Computed values

GGA-PBE gives rutile VO2 [P42/mnm, #136] (+1.2% (001) biaxial strain) a volume of 10.1 Å³ per atom. As measured, unstrained VO2 (P42/mnm) has a volume of 9.77 Å³/atom (diffraction). GGA-PBE gives w-BN [P63mc] a volume of 6.0 Å³ per atom. As measured, BN (F-43m) has a volume of 5.91 Å³/atom (diffraction). PET-OMat-S (machine-learned potential) gives SrPbRu2O6 [Fm-3m] a volume of 12.6 Å³ per atom. GFN1-xTB (tight binding) predicts that ordered Ge0.125Si0.875 [Pm, #6] has a volume of 22.3 Å³ per atom. vdW-DF-cx gives Pt2SSe3 [P2/m] a volume of 20.6 Å³ per atom. GGA-PBEsol predicts that Hf5C2N3 [R-3m, #166] has a volume of 11.7 Å³ per atom. PET-OMAD-S (machine-learned potential) predicts that SrFCl [F-43m] has a volume of 22.3 Å³ per atom. Experiment gives SrFCl (P4/nmm) a volume of 19.74 Å³/atom (diffraction). r²SCAN gives CdHgSeTe [R3m, #160] (under 3 GPa) a volume of 30.3 Å³ per atom. GGA-PBEsol predicts that zirconium tungsten titanium carbide (ZrWTi2C4) [R-3m, #166] (+1.5% (0001) biaxial strain) has a volume of 10.9 Å³ per atom. PW91 predicts that ordered In0.75Ga0.25Sb [P-43m, #215] has a volume of 34.5 Å³ per atom. PET-OMat-S+D3(BJ) (machine-learned potential) predicts that ordered CdS0.75Se0.25 [R3m, #160] (-1% (0001) biaxial strain) has a volume of 25.7 Å³ per atom. r²SCAN gives C14 ZrAl2 [P63/mmc, #194] (under 4.5 GPa) a volume of 17.0 Å³ per atom. LDA predicts that ScB2N3 [Fmm2] has a volume of 11.1 Å³ per atom. PET-MAD-S 1.6 (machine-learned potential) gives Sn3GeO8 [Cmmm] (-3% uniaxial strain along [001]) a volume of 11.3 Å³ per atom. MACE-MPA-0 (machine-learned potential) predicts that RuCoInAl [P4mm] has a volume of 14.4 Å³ per atom. EAM (force field) predicts that WAl5 intermetallic [P6322, #182] has a volume of 16.9 Å³ per atom.